Calculations on TaInF3 (space group Pm-3m, no. 221) with DFT-LDA (remark: doubtful: a missing or small moment may come from starting with too little spin, or none) yield a volume of 14.7 Å3/atom. Calculations on Sc4PtNi2Al (space group R-3m) with r2SCAN meta-GGA yield a volume of 17.2 Å3/atom. With DFT (PBEsol), we obtain for ScTi3Bi2P2 (space group P3m1) a volume of 19.1 Å3/atom. Calculations on arsenopyrite-type rhodium diantimonide (uniaxial strain ε = +1.2% along [100]) with r2SCAN meta-GGA yield a volume of 22.3 Å3/atom. Measurements on unstrained RhSb2 (P21/c) find a volume of 21.58 Å³/atom (diffraction). With r2SCAN meta-GGA, we obtain for Cr2TeO6 (space group P42/mnm, no. 136) (ISPIN = 1) a volume of 10.4 Å3/atom. In experiments on Cr2TeO6 (P42/mnm), the volume is 10.35 Å³/atom (diffraction). With PET-OMat-S (machine-learned potential), we obtain for Cu5SnSi (space group P4/mmm, no. 123) (uniaxial strain ε = -1% along [110]) a volume of 14.3 Å3/atom. Calculations on Hf3Al5 (space group Pmmm) with SevenNet-l3i5 (machine-learned potential) yield a volume of 18.1 Å3/atom. Calculations on C6H10Cl4N4Sn (space group P-1, no. 2) with rVV10 yield a volume of 13.5 Å3/atom. Calculations on Sc2Bi2TeSe (space group P4mm, no. 99) with HSE03 yield a volume of 26.0 Å3/atom. Calculations on hafnium mononitride (HfN) (space group P-62m, no. 189) (ε_biax = -1.5% in the (0001) plane) with DFT (PBEsol) yield a volume of 12.2 Å3/atom. In the lab, unstrained HfN (Fm-3m) shows a volume of 11.53 Å³/atom (diffraction). With CHGNet 0.3.0 (machine-learned potential), we obtain for Sc2Ti6N (space group Fm-3m, no. 225) a volume of 17.0 Å3/atom. Calculations on NbPd2 (space group Immm, no. 71) with r²SCAN+SOC yield a volume of 15.6 Å3/atom. Calculations on C10H8Br2F2Sb2Pt (space group P-1, no. 2) (ε_biax = +2% in the (100) plane) with r²SCAN+D3(BJ) yield a volume of 13.9 Å3/atom. With r2SCAN meta-GGA, we obtain for Ca6Pt2Au (space group P-31m, no. 162) a volume of 32.5 Å3/atom. Calculations on lithium zinc silicate (Li2ZnSiO4) (space group C2/m, no. 12) with DFT (PBEsol) yield a volume of 8.3 Å3/atom. Calculations on LaClAt2 (space group R3m, no. 160) (ε_biax = +3% in the (0001) plane) with rev-vdW-DF2 yield a volume of 40.2 Å3/atom. With DFT (PBEsol), we obtain for RbZnAuTe2 (space group Cmme, no. 67) (ε_biax = -2.4% in the (010) plane) a volume of 31.3 Å3/atom. Calculations on silicon dioxide (SiO2) (space group P6322, no. 182) (uniaxial strain ε = -2.4% along [0001]) with r2SCAN meta-GGA yield a volume of 15.7 Å3/atom. In experiments on unstrained SiO2 (P3221), the volume is 12.55 Å³/atom (diffraction). With r²SCAN+SOC, we obtain for Y3PdIn5 (space group P-62m, no. 189) (uniaxial strain ε = +1.5% along [1-100]) a volume of 24.2 Å3/atom. With rev-vdW-DF2, we obtain for Ge6SnSe8 (space group R-3, no. 148) a volume of 25.8 Å3/atom. With GAM, we obtain for Pb2Hg3S2Te3 (space group Imm2) (at 6 GPa) a volume of 27.5 Å3/atom. Calculations on CdHfN2 (space group P3m1, no. 156) with r²SCAN+D3(BJ)-ATM yield a volume of 13.5 Å3/atom. Calculations on Bi4As3Se (space group Pm, no. 6) with DFT (PBEsol) yield a volume of 27.0 Å3/atom. Calculations on Rh4CuAl5 (space group P4/mmm) (+2.4% biaxial strain in the (001) plane) with SOGGA11 yield a volume of 13.9 Å3/atom.